DFT results

Cu<sub>3</sub>AuSn<sub>4</sub>Sb<sub>4</sub> [#215]; HSE06 (remark: doubtful); highest zone-centre vibration of the computed cell 128.1 cm⁻¹
ordered InAs<sub>0.5</sub>P<sub>0.5</sub> [#8]; PBEsol; highest zone-centre vibration of the computed cell 308.9 cm⁻¹; energy of mixing from InP and InAs in the P63mc structure 5.854 meV/atom
Cs4Ba3SrBi4 [I-42m]; HSE06; highest zone-centre vibration of the computed cell 117.4 cm⁻¹; energy of mixing from CsSrBi and CsBaBi in the P4/nmm structure 2.149 meV/atom
LiH<sub>3</sub>SO [#12]; HSE06+D3; highest zone-centre vibration of the computed cell 3880 cm⁻¹
CoNiCu<sub>4</sub> [#123]; SevenNet-l3i5 (machine-learned potential); highest zone-centre vibration of the computed cell 328.9 cm⁻¹
CoMnB [Fmmm]; SevenNet-0 (machine-learned potential); highest zone-centre vibration of the computed cell 550.5 cm⁻¹
Mg<sub>3</sub>Zr<sub>2</sub>TiN<sub>6</sub> [#12]; HSE06; highest zone-centre vibration of the computed cell 683.7 cm⁻¹; energy of mixing from MgTiN2 and MgZrN2 in the R-3m structure 23.73 meV/atom
Y<sub>2</sub>Se<sub>3</sub> [#70]; r²SCAN; highest zone-centre vibration of the computed cell 229.7 cm⁻¹
ordered MgSe<sub>0.5</sub>S<sub>0.5</sub> [#156], superlattice, 1/1 stacking; r²SCAN; highest zone-centre vibration of the computed cell 336.3 cm⁻¹
ordered Cs<sub>0.5</sub>K<sub>1.5</sub>S<sub>0.5</sub>Se<sub>0.5</sub> [#160]; r²SCAN; highest zone-centre vibration of the computed cell 188.6 cm⁻¹; energy of mixing from Cs4SSe and K4SSe in the R-3m structure 22.48 meV/atom
Li<sub>3</sub>As [#194]; PBEsol; highest zone-centre vibration of the computed cell 463.9 cm⁻¹
ordered Sc<sub>0.5</sub>Al<sub>0.5</sub>N [#65]; LDA; highest zone-centre vibration of the computed cell 788.7 cm⁻¹
Ba<sub>2</sub>SrLa<sub>4</sub>O<sub>9</sub> [#146]; r²SCAN; highest zone-centre vibration of the computed cell 609.8 cm⁻¹; energy of mixing from Ba3La4O9 and Sr3La4O9 in the R3 structure -2.205 meV/atom
MgIn<sub>2</sub>O<sub>4</sub> [#11]; r²SCAN; highest zone-centre vibration of the computed cell 688.1 cm⁻¹
B2 AlRu; r²SCAN; highest zone-centre vibration of the computed cell 342.8 cm⁻¹; Poisson's ratio (Hill average) 0.275; longitudinal speed of sound in a polycrystal 6.889 km/s; transverse speed of sound in a polycrystal 3.836 km/s; elastic Debye temperature 537.2 K [lab value: Poisson's ratio 0.28 (polycrystal, experimental column of Table 8)]
Cd3HgS3Te [Cm]; SOGGA11; highest zone-centre vibration of the computed cell 245.2 cm⁻¹
Sr2LuBiO6 [Fm-3m]; r²SCAN; highest zone-centre vibration of the computed cell 763.1 cm⁻¹
ordered Zn<sub>0.75</sub>Cd<sub>0.25</sub>As<sub>2</sub> [#164]; MACE-MPA-0 (machine-learned potential); highest zone-centre vibration of the computed cell 160.2 cm⁻¹; energy of mixing from CdAs2 and ZnAs2 in the P-3m1 structure 8.988 meV/atom
HfCoZnIn [#44]; PET-OMat-S (machine-learned potential); highest zone-centre vibration of the computed cell 199.1 cm⁻¹
GaIn<sub>4</sub>As<sub>3</sub>N<sub>2</sub> [#44]; PBEsol; highest zone-centre vibration of the computed cell 569.1 cm⁻¹; energy of mixing from GaIn4N5 and GaIn4As5 in the Imm2 structure 103.6 meV/atom
HgZn<sub>2</sub>STe<sub>2</sub> [#119]; Stillinger-Weber (force field); highest zone-centre vibration of the computed cell 411.4 cm⁻¹
BaCa<sub>2</sub>I<sub>6</sub> [#162]; r²SCAN; highest zone-centre vibration of the computed cell 185.2 cm⁻¹
Sc<sub>3</sub>BrCl<sub>2</sub>I<sub>6</sub> [#8]; r2SCAN+D3(BJ); highest zone-centre vibration of the computed cell 429.7 cm⁻¹; energy of mixing from ScBrI2 and ScClI2 in the Cm structure 0.078 meV/atom
BiSeCl [#36]; PET-MAD-S 1.6+D3(BJ) (machine-learned potential); highest zone-centre vibration of the computed cell 216.8 cm⁻¹